{"formula": "In₂Sc₅N₇", "sg": "R-3m", "case": "+2.25% biaxial strain parallel to (0001), zero out-of-plane strain", "xc": "DFT-PBE", "mean electron effective mass [m_e]": 0.53}
{"formula": "A15 V3Si", "sg": "Pm-3n", "case": "+1% biaxial strain in the (111) plane", "xc": "DFT (LDA)", "computed band gap [eV]": 0.0, "measured": "unstrained V3Si (Pm-3n): band gap 0 eV (a metal, no gap)"}
{"formula": "Al₂InN₃", "sg": "P6₃mc", "xc": "DFT-PBEsol", "mean electron effective mass [m_e]": 0.21}
{"formula": "MnS", "sg": "R-3m", "case": "-3.6% biaxial strain parallel to (0001), zero out-of-plane strain", "xc": "PBE+U", "net magnetic moment [μB/atom]": 0.0}